Computed values

Ag2CdSnTe4 [I-42m], -1% uniaxial strain along [001] / M11 / computed band gap 4.51 eV
Cs$_{2}$NbBr$_{4}$I$_{2}$ [I4/mmm, No. 139] / PBEsol+DMFT / largest lasting moment of a d shell in the paramagnet 0.964 μB / largest instantaneous moment of a d shell 1.690 μB
Pb$_{2}$CoSbO$_{6}$ [Fm$\bar{3}$m, No. 225] / rSCAN (remark: doubtful: the cells may be in different spin or electronic states, so their differences needn't come from the stated change) / volume 12.4 Å³ per atom
Hg2CaGe [Fm-3m] / vdW-DF-C09 / volume 21.8 Å³ per atom
ordered HgSn$_{0.5}$Ge$_{0.5}$P$_{2}$ [I$\bar{4}$, No. 82] / DFT (r2SCAN) (remark: doubtful: the gap is so narrow that the bands may be inverted) / hole mass (harmonic mean over directions) 0.051 m_e
ZnGa$_{2}$S$_{2}$TeSe [P1, No. 1], +1.6% strain applied along the [001] axis / PBEsol+D3(BJ) / computed band gap 1.45 eV
CuAu-type NbIr / mBEEF / density of states within about 0.2 eV of the Fermi level 0.746 states/eV per atom / mean Fermi velocity 6.572 10⁵ m/s
W$_{2}$MoRh [R$\bar{3}$m, No. 166] / DFT (PBEsol) / volume 15.2 Å³ per atom
TiPt7 [P-6m2] / DFT (r2SCAN) / density of states within about 0.2 eV of the Fermi level 1.122 states/eV per atom / shear modulus (Hill average) 65.76 GPa / Young's modulus (Hill average) 182.0 GPa / elastic constant C11 388.6 GPa / elastic constant C12 212.7 GPa / elastic constant C13 193.0 GPa
InBNP [C2/m] / r2SCAN+rVV10 / density 4.604 g/cm³ / mean distance to the nearest neighbour 1.721 Å / lattice constant a 13.45 Å / lattice constant b 3.371 Å / lattice constant c 5.986 Å / β of the conventional cell 114.9 °
WGaI$_{6}$ [F$\bar{4}$3m, No. 216] / DFT (r2SCAN) / formation energy -0.22 eV per atom
Sn$_{3}$S$_{2}$Se$_{2}$Te$_{2}$ [P$\bar{3}$m1, No. 164], P3m1 ordering, 17% unlike pairs / HSE06+D3(BJ) / computed band gap 0.00 eV
CrSn$_{2}$TaO$_{8}$ [Immm, No. 71] / MACE-MPA-0 (machine-learned potential) (remark: without LO-TO splitting) / highest zone-center phonon 782 cm⁻¹
CsMoSO6 [P312] / MACE-MPA-0 (machine-learned potential) / elastic constant C44 8.59 GPa / Poisson's ratio (Hill average) 0.342 / longitudinal speed of sound in a polycrystal 4.009 km/s / transverse speed of sound in a polycrystal 1.966 km/s / elastic Debye temperature 258.8 K
Ti5NbFe6 [Immm] / v2-sregTM / computed band gap 0.00 eV
MnRhCoGe [F$\bar{4}$3m, No. 216], -1% strain applied along the [111] axis / hybrid DFT (HSE06) / magnetic moment 1.29 μB per atom; vs observed: MnRhCoGe (LiMgPdSn-type (Y-type) cubic Heusler, F-43m): saturation moment per atom 1.225 μB (5 K, vibrating sample magnetometry up to 50 kOe)
Pd$_{5}$Mn$_{2}$Sb [I4/mmm, No. 139] / PET-OMat-S (machine-learned potential) (remark: not the ground state) / lowest optical phonon at the zone centre (negative if imaginary) 83.03 cm⁻¹
CrCoPt$_{6}$ [P4mm, No. 99] / PET-OMat-S (machine-learned potential) / bulk modulus 200 GPa
HfVSb [I4/mmm, No. 139] / HISS+SOC / computed band gap 0.00 eV
Ag$_{2}$CuPO$_{4}$ [P1, No. 1], +1.6% axial strain along [001] at fixed cross-section / BEEF-vdW / hole mass (harmonic mean over directions) 2.769 m_e
ordered Y$_{2}$In$_{0.5}$Ga$_{0.5}$N [P$\bar{6}$m2, No. 187] / hybrid DFT (HSE06) / formation energy -1.14 eV per atom
Ag$_{2}$CuF$_{4}$ [Cmce, No. 64], (001)-plane biaxial strain: +0.5% / DFT (r2SCAN) / lattice constant a 9.274 Å / lattice constant b 7.750 Å / lattice constant c 6.016 Å / density 5.458 g/cm³ / mean distance to the nearest neighbour 2.033 Å / shortest distance from Ag to its first shell of neighbours 2.393 Å
CsMg3CdP3 [Pmm2] / MACE-MPA-0 (machine-learned potential) / shear modulus (Hill average) 18.39 GPa / Young's modulus (Hill average) 45.22 GPa / Poisson's ratio (Hill average) 0.229 / longitudinal speed of sound in a polycrystal 3.967 km/s / transverse speed of sound in a polycrystal 2.351 km/s / elastic Debye temperature 262.9 K
tetragonal BaCaCuZn₄Ge₃ [P4̄m2], +3% biaxial strain in the (001) plane / HSEsol / computed band gap 0.00 eV